DFT results

formula & symmetry & case & functional & remark & result & expt. \\
\hline
NbGe & Fm-3m & - & PET-MAD-S 1.6 (machine-learned potential) & without LO-TO splitting & top zone-centre optical mode 247 cm^-1 & - \\
H$_2$CdO$_2$ & P-3m1 & under biaxial strain of -1% in the (0001) plane & LDA & - & volume 9.2 A^3/atom & unstrained H2CdO2 (Cm): volume 9.85 Å³/atom (diffraction) \\